{"compound": "trigonal silicon diselenide (SiSe2)", "space_group": "P3_121, trigonal", "measured": "SiSe2 (phase not stated): band gap 2.4 eV", "method": "HSE06@PBE", "calculated band gap [eV]": 2.56}
{"compound": "BaAl2SnO6", "space_group": "R32", "system": "at 7.5 GPa", "method": "PBEsol", "calculated band gap [eV]": 0.30}
{"compound": "orthorhombic WReO6", "space_group": "Pmma, orthorhombic", "system": "+3% strain along [100], no Poisson relaxation", "method": "r2SCAN", "calculated band gap [eV]": 0.00}
{"compound": "In8GeSiO16", "space_group": "P-1", "system": "at 4 GPa", "method": "PBE", "calculated band gap [eV]": 1.16}
{"compound": "trigonal GeSi2", "space_group": "P3m1, trigonal", "system": "under uniaxial strain of -3% in the [0001] direction", "method": "GFN1-xTB (tight binding)", "calculated band gap [eV]": 0.18}
{"compound": "Y2ScInN4", "space_group": "R3m", "system": "-4.5% biaxial strain in the (0001) plane, other dimensions held", "method": "LDA", "calculated band gap [eV]": 0.42}
{"compound": "trigonal AuAgSn2", "space_group": "P3m1, trigonal", "system": "same cell size and shape as AuCuSn2", "method": "SCAN", "calculated band gap [eV]": 0.00}
{"compound": "GaAlO3", "space_group": "Cm", "system": "-1% biaxial strain in the (010) plane", "measured": "GaAlO3 (alloy, R-3c): band gap 6.45 eV (film, XPS energy-loss onset)", "method": "HSE06@PBE", "calculated band gap [eV]": 4.89}
{"compound": "Al2AsPO8", "space_group": "I-4", "system": "-1.2% biaxial strain in the (001) plane", "method": "PBE", "calculated band gap [eV]": 4.78}
{"compound": "C15 ScAl2", "system": "+1.5% strain along [111], no Poisson relaxation", "measured": "unstrained ScAl2 (C15 (Cu2Mg type), Fd-3m): band gap 0 eV (a metal, no gap)", "method": "PBEsol", "calculated band gap [eV]": 0.00}
{"compound": "CuAu-type InGaAs2", "measured": "Ga0.5In0.5As (alloy, F-43m): band gap 0.81 eV", "method": "mBJ", "calculated band gap [eV]": 0.58}
{"compound": "rhombohedral CrGaO3", "space_group": "R32, rhombohedral", "system": "biaxial ε∥ = +0.75%, (0001) plane", "method": "PBEsol", "calculated band gap [eV]": 1.67}
{"compound": "cubic cesium bromide (CsBr)", "space_group": "Fm-3m, cubic", "system": "same cell size and shape as CsCl", "measured": "unstrained CsBr (Pm-3m): band gap 7.3 eV", "method": "PW91", "calculated band gap [eV]": 4.80}
{"compound": "monoclinic Zr2TaNbSi4", "space_group": "P2/m, monoclinic", "system": "biaxial ε∥ = +2%, (100) plane", "method": "rSCAN", "calculated band gap [eV]": 0.00}
{"compound": "orthorhombic ScIn2GaN4", "space_group": "Cmmm, orthorhombic", "system": "biaxial ε∥ = +1.2%, (001) plane", "method": "PBE", "calculated band gap [eV]": 0.35}
{"compound": "tetragonal WMoO6", "space_group": "P4cc, tetragonal", "system": "biaxial ε∥ = -1.5%, (001) plane", "method": "PBE0@PBE", "calculated band gap [eV]": 3.22}
{"compound": "orthorhombic Sr2SnTiO6", "space_group": "Pmm2, orthorhombic", "method": "LAK", "calculated band gap [eV]": 2.80}
{"compound": "tetragonal Pd3Ni3Mn2N2", "space_group": "P4mm, tetragonal", "system": "under uniaxial strain of -1.6% in the [001] direction", "method": "PBE", "calculated band gap [eV]": 0.00}
{"compound": "orthorhombic GeSi2N4", "space_group": "Imma, orthorhombic", "system": "+1.6% (001) biaxial strain, out-of-plane dimension fixed", "method": "HSE06@PBE", "calculated band gap [eV]": 3.03}
{"compound": "orthorhombic HfTi3O8", "space_group": "Cmmm, orthorhombic", "system": "under uniaxial strain of -0.75% in the [010] direction", "method": "PBE", "calculated band gap [eV]": 1.89}
{"compound": "hexagonal Y2InGaO6", "space_group": "P-6m2, hexagonal", "system": "[11-20], [0001] shear strain component = +2.4%", "method": "PBE", "calculated band gap [eV]": 2.16}
{"compound": "hexagonal Tl3Cl2I", "space_group": "P-6m2, hexagonal", "method": "PBE", "calculated band gap [eV]": 2.11}
{"compound": "cubic K2VNbO6", "space_group": "Fm-3m, cubic", "method": "LDA", "calculated band gap [eV]": 0.53}
{"compound": "monoclinic Si5GeN8", "space_group": "Pm, monoclinic", "system": "under uniaxial strain of -0.75% in the [100] direction", "method": "GFN1-xTB (tight binding)", "calculated band gap [eV]": 4.92}